| Formula | Symmetry | Case | Functional | Result | experimental value |
|---|---|---|---|---|---|
| Ta2MoO8 | No. 35 | - | r²SCAN | a 3.792 Å; b-axis lattice constant 20.65 Å; c-axis length 3.896 Å; ρ_calc 6.379 g/cm3; mean nearest-neighbour distance 1.878 Å; minimum first-shell distance around Mo 1.716 Å | - |
| AlBN2 | No. 156 | biaxially strained by +1.5% in the (0001) plane | GGA-PBEsol | a 2.894 Å; c-axis length 4.640 Å; ρ_calc 3.247 g/cm3; mean nearest-neighbour distance 1.650 Å; minimum first-shell distance around B 1.517 Å; distance from B to its farthest first-shell neighbor 1.517 Å | - |
| NbW2AgAl5 | No. 5 | biaxially strained by +1% in the (100) plane | r²SCAN | a 4.452 Å; b-axis lattice constant 9.954 Å; c-axis length 6.935 Å; ρ_calc 8.071 g/cm3; mean nearest-neighbour distance 2.633 Å; minimum first-shell distance around Ag 2.471 Å | - |
| La2CuP2O | No. 12 | biaxially strained by -1.5% in the (001) plane | r²SCAN | a 14.88 Å; b-axis lattice constant 4.090 Å; c-axis length 10.01 Å; ρ_calc 5.876 g/cm3; mean nearest-neighbour distance 2.321 Å; minimum first-shell distance around P 2.213 Å | - |
| ordered Hf0.5Ti0.5CoB3 | No. 12 | - | r²SCAN | a 17.60 Å; b-axis lattice constant 3.218 Å; c-axis length 6.103 Å; ρ_calc 7.863 g/cm3; mean nearest-neighbour distance 1.931 Å; β (conventional cell) 90.01 degrees | - |
| Hf3Ta2WN6 | No. 156 | - | GGA-PBEsol | a 2.996 Å; c-axis length 16.61 Å; ρ_calc 14.98 g/cm3; mean nearest-neighbour distance 2.186 Å | - |
| Mg2Nb2O7 | No. 12 | - | HSE | a 6.557 Å; b-axis lattice constant 8.754 Å; c-axis length 5.269 Å; ρ_calc 3.890 g/cm3; mean nearest-neighbour distance 1.879 Å; β (conventional cell) 102.1 degrees | - |
| YbMnSb2 | No. 129 | FM configuration | GGA-PBEsol | a 4.201 Å; c-axis length 9.869 Å; ρ_calc 8.993 g/cm3; mean nearest-neighbour distance 2.859 Å | YbMnSb2 (tetragonal HfCuSi2 type, P4/nmm): a = 4.322, c = 10.828 Å (single crystal, 300 K, single-crystal X-ray diffraction) |
| ordered In0.6Ga0.4As | No. 5 | biaxially strained by -1.2% in the (100) plane | r²SCAN | a 13.17 Å; b-axis lattice constant 5.863 Å; c-axis length 9.238 Å; ρ_calc 5.548 g/cm3; mean nearest-neighbour distance 2.501 Å; minimum first-shell distance around As 2.444 Å | - |
| ordered Hf0.5Ti0.5Ir2Zn | No. 119 | biaxially strained by -1.6% in the (001) plane | r²SCAN | a 6.074 Å; c-axis length 12.84 Å; ρ_calc 15.79 g/cm3; mean nearest-neighbour distance 2.659 Å; minimum first-shell distance around Zn 2.641 Å; distance from Zn to its farthest first-shell neighbor 3.291 Å | - |
| Cu6SiGe | Pmm2 | -2% uniaxial strain along [100] | r²SCAN | a 4.044 Å; b-axis lattice constant 5.245 Å; c-axis length 4.511 Å; ρ_calc 8.366 g/cm3; mean nearest-neighbour distance 2.508 Å; minimum first-shell distance around Si 2.489 Å | - |
| ordered Hf0.25Zr0.75N | No. 12 | ε_[100] = -1.5%, uniaxial | r²SCAN | a 10.56 Å; b-axis lattice constant 3.243 Å; c-axis length 5.622 Å; ρ_calc 8.900 g/cm3; mean nearest-neighbour distance 2.252 Å; minimum first-shell distance around N 2.232 Å | - |
| Ge7Si4C3 | R3m | +2.4% biaxial strain in the (0001) plane | r²SCAN | a 3.728 Å; c-axis length 62.43 Å; ρ_calc 4.353 g/cm3; mean nearest-neighbour distance 2.144 Å; minimum first-shell distance around Si 1.884 Å; distance from Si to its farthest first-shell neighbor 2.398 Å | - |
| Fe3PtNi4 | No. 47 | - | GGA-PBEsol | a 2.555 Å; b-axis lattice constant 5.038 Å; c-axis length 7.107 Å; ρ_calc 10.84 g/cm3; mean nearest-neighbour distance 2.486 Å | - |
| MgAl2SnO6 | No. 146 | - | HSE | a 5.004 Å; c-axis length 13.39 Å; ρ_calc 5.028 g/cm3; mean nearest-neighbour distance 1.900 Å | - |
| Nb2O5 | No. 2 | pressurized to 4 GPa | HSE06+D3 | a 3.699 Å; b-axis lattice constant 4.850 Å; c-axis length 5.437 Å; ρ_calc 5.221 g/cm3; mean nearest-neighbour distance 1.886 Å; minimum first-shell distance around O 1.860 Å | Nb2O5 (phase not stated) at ambient pressure: density 4.47 g/cm³ |
| NiCr2SnO6 | No. 146 | - | r²SCAN | a 5.113 Å; c-axis length 13.76 Å; ρ_calc 6.036 g/cm3; mean nearest-neighbour distance 1.987 Å; minimum first-shell distance around Sn 2.027 Å; distance from Sn to its farthest first-shell neighbor 2.136 Å | - |
| ordered Mg0.4Cd0.6S0.6Se0.4 | No. 44 | ε_[001] = +1%, uniaxial | HSE | a 4.163 Å; b-axis lattice constant 4.171 Å; c-axis length 29.61 Å; ρ_calc 4.134 g/cm3; mean nearest-neighbour distance 2.531 Å; minimum first-shell distance around Cd 2.556 Å | - |
| Ca3SnF2 | No. 63 | pressurized to 0.5 GPa | HSE | a 8.994 Å; b-axis lattice constant 11.61 Å; c-axis length 5.268 Å; ρ_calc 3.344 g/cm3; mean nearest-neighbour distance 2.460 Å; minimum first-shell distance around Sn 3.330 Å | - |
| CaAu2Sn7 | No. 139 | ε_[001] = +1.5%, uniaxial | r²SCAN | a 4.676 Å; c-axis length 24.10 Å; ρ_calc 7.973 g/cm3; mean nearest-neighbour distance 2.998 Å; minimum first-shell distance around Sn 2.900 Å; distance from Sn to its farthest first-shell neighbor 3.440 Å | - |
| C14H12Br4 | No. 2 | pressurized to 1.5 GPa | HSE06+D3 | a 6.456 Å; b-axis lattice constant 6.925 Å; c-axis length 8.619 Å; ρ_calc 2.439 g/cm3; mean nearest-neighbour distance 1.262 Å; minimum first-shell distance around H 1.083 Å | C14H12Br4 (P-1): a = 6.614, b = 7.177, c = 8.776 Å (single crystal, 100 K, single-crystal X-ray diffraction, on the paper's own axes) |
| Hg7S2Te5 | No. 160 | - | r²SCAN | a 4.528 Å; c-axis length 77.58 Å; ρ_calc 7.616 g/cm3; mean nearest-neighbour distance 2.727 Å; minimum first-shell distance around S 2.560 Å; distance from S to its farthest first-shell neighbor 2.701 Å | - |
| C7H8N4S | No. 4 | biaxially strained by -1% in the (001) plane | HSE06+D3 | a 4.368 Å; b-axis lattice constant 5.260 Å; c-axis length 17.49 Å; ρ_calc 1.493 g/cm3; mean nearest-neighbour distance 1.188 Å; minimum first-shell distance around H 1.024 Å | - |
| ordered Sn0.375Si0.625C | No. 156 | pressurized to 0.5 GPa | r²SCAN+rVV10 | a 2.994 Å; c-axis length 26.87 Å; ρ_calc 4.720 g/cm3; mean nearest-neighbour distance 1.885 Å; minimum first-shell distance around Si 1.813 Å; distance from Si to its farthest first-shell neighbor 1.904 Å | - |